DFT results

Q: What does PBE give for ordered Mg0.5Zn0.5O (space group #166) (R-3m order with 12% unlike pairs)?
A: The atomic volume is 9.9 Å³ per atom.

Task: estimate the BLYP result for cubic potassium fluorosilicate (space group #225) (+0.8% uniaxial strain along [001]).
Answer: atomic volume 15.0 Å³ per atom
Experimentally, unstrained K2SiF6 (Fm-3m) has a volume of 14.95 Å³/atom (298 K, diffraction).

Task: estimate the PET-OMAD-S (machine-learned potential) result for ordered CdS0.75Te0.25 (space group #166).
Answer: enthalpy of formation -0.45 eV/atom

Q: What does PBEsol give for M′-neodymium tantalate (+2% biaxial strain in the (010) plane)?
A: The net magnetization is 0.50 Bohr magnetons per atom.

Q: What does PET-OMat-S+D3(BJ) (machine-learned potential) give for Hg5S3SeTe (space group #44)?
A: The enthalpy of formation is -0.15 eV/atom.

Task: estimate the GFN1-xTB (tight binding) result for In2GaAlN4 (space group #156) (+1.2% uniaxial strain along [0001]).
Answer: E_strained − E_unstrained 0.890 meV/atom and applied uniaxial stress (σ > 0 for tension) 1.605 GPa

Q: What does SCAN give for SnCu3O4 (space group #10) (at 1.5 GPa)?
A: The maximum site-projected spin moment is 0.657 μB.

Task: estimate the MS2 result for MgAlLuO4 (space group #107) (remark: doubtful: it includes the strain energy of another functional's geometry).
Answer: enthalpy of formation -2.42 eV/atom

Task: estimate the HSE06@PBE result for Rb2TaNbO6 (space group #123).
Answer: theoretical minimum direct energy gap 3.661 eV

Q: What does PBE give for CoNi3Si8 (space group #65) (-3% uniaxial strain along [001])?
A: The atomic volume is 13.0 Å³ per atom.

Task: estimate the MACE-MPA-0 (machine-learned potential) result for MgZn3O4 (space group P-4m2) (+3% uniaxial strain along [110]).
Answer: atomic volume 12.4 Å³ per atom

Task: estimate the PET-OMAD-S (machine-learned potential) result for GaAl5As6 (space group Pmm2) (+1% uniaxial strain along [010]).
Answer: atomic volume 23.0 Å³ per atom

Q: What does MACE-MPA-0 (machine-learned potential) give for Ru2GaP (space group #4) (-3% uniaxial strain along [001])?
A: The atomic volume is 13.6 Å³ per atom.

Q: What does PBE give for GeSi5C6 (space group #157)?
A: The enthalpy of formation is -0.16 eV/atom.

Q: What does MACE-MPA-0 (machine-learned potential) give for Sr2NbZrO6 (space group #123)?
A: The lowest zone-centre optic mode frequency (negative when imaginary) is -80.52 cm⁻¹.

Q: What does r²SCAN+rVV10 give for AlB5N3P3 (space group #38)?
A: The atomic volume is 13.0 Å³ per atom.